DFT results

r2SCAN meta-GGA run on YNi3 [R-3m] finished: net magnetic moment = 0.17 μB per atom [expt.: saturation moment per atom = 0.03 μB (magnetic measurement)]
r2SCAN+U run on FeVMoO7 [P-1] finished: formation energy = -1.94 eV per atom
r2SCAN+rVV10 run on CaGeN2 [I-42d] finished: net magnetic moment = 0.00 μB per atom
r2SCAN meta-GGA run on CaNi3B2 [P6422] finished: volume = 10.7 Å³ per atom
r2SCAN meta-GGA run on Fe3Cr5S12 [P-3] finished: formation energy = -0.82 eV per atom
r2SCAN+U run on Cs3Co2O5 [Cm] finished: density = 4.10 g/cm³
r2SCAN+U run on TlVCl3 [Pm-3m] finished: formation energy = -1.43 eV per atom
r2SCAN meta-GGA run on Ta5Co8Ga3 [Pm-3m] finished: formation energy = -0.29 eV per atom
r2SCAN+U run on Rb3NiO2(O2)2 [C2/c] finished: volume = 20.1 Å³ per atom
GW (G₀W₀@r2SCAN) run on Li2Mg2GeO5 [P21], start: r²SCAN finished: computed band gap = 6.80 eV
HSE06 hybrid DFT run on NiMnAc2O6 [R-3] finished: band gap by HSE06 = 2.40 eV
r2SCAN meta-GGA run on Tl4CuO2I2 [Ibam] finished: formation energy = -0.68 eV per atom
r2SCAN+rVV10 run on YNI [C2/m] finished: volume = 23.5 Å³ per atom
r2SCAN meta-GGA run on SrRhF7 [P-1] finished: density = 4.11 g/cm³, energy above competing phases = -21 meV/atom, cohesive energy = 3.97 eV/atom
r2SCAN meta-GGA run on AlV2BO8 [I-4] finished: formation energy = -2.66 eV per atom
HSE06 hybrid DFT run on RbMn4As3 [P4/mmm] finished: computed least direct gap = 1.17 eV
r2SCAN+U run on LiV2O4 [P21212] finished: net magnetic moment = 0.43 μB per atom
DFT (PBE) run on Y2GeIBr [P3m1] finished: formation energy = -1.38 eV per atom
r2SCAN+U run on Mn3Al2Ge3O12 [Ia-3d] finished: shear modulus = 82 GPa, Young's modulus = 209 GPa
r2SCAN meta-GGA run on SrPd2Cd [R-3m] finished: computed band gap = 0.00 eV
r2SCAN+rVV10 run on Mn2O3 [C2/c] finished: density = 5.19 g/cm³, energy above competing phases = 25 meV/atom, cohesive energy = 5.19 eV/atom [expt.: Mn2O3 (phase not stated): cohesive energy = 4.71 eV per atom (heats of formation); Mn2O3 (α, Ia-3): density = 4.89 g/cm³ (298 K)]
r2SCAN+U, with Yb³⁺ and U = 5 eV run on Yb3O4Cl [P4/mmm], U: 5, valence: 3 finished: position of the highest filled 4f level by r2SCAN+U = -3.4 eV, position of the lowest empty 4f level by r2SCAN+U = 1.8 eV
HSE06 hybrid DFT run on Hf3N3SeCl [R-3m] finished: computed band gap = 1.81 eV
r2SCAN+U run on K4Mn3F12 [Cmmm] finished: volume = 14.8 Å³ per atom [expt.: K4Mn3F12 (I41/amd): volume = 14.97 Å³/atom (diffraction)]
r2SCAN meta-GGA run on WMn2B2 [Pmc21] finished: net magnetic moment = 0.87 μB per atom
r2SCAN meta-GGA run on Ra2AgO3 [P-1] finished: volume = 20.2 Å³ per atom
HSE06 hybrid DFT run on Sr2PN3 [Cmce] finished: volume = 14.4 Å³ per atom
r2SCAN meta-GGA run on Pa2UBi [P4/mmm] finished: volume = 25.0 Å³ per atom
r2SCAN meta-GGA run on Na2Pd3S4 [Immm] finished: formation energy = -0.69 eV per atom
DFT (PBE) run on Rb2PdBr4 [P4/mmm] finished: net magnetic moment = 0.00 μB per atom
r2SCAN+U fit to orders, Monte Carlo run on La2NiO4 [I4/mmm] finished: Néel temperature by the fit to orders = 197 K [expt.: La2NiO4 (orthorhombic Bmab, Cmce): Néel temperature = 327 K (oxygen excess near zero, sample dependent)]
r2SCAN+rVV10 run on Zr2SnO2Se4 [R-3m] finished: density = 5.78 g/cm³, cohesive energy = 5.44 eV/atom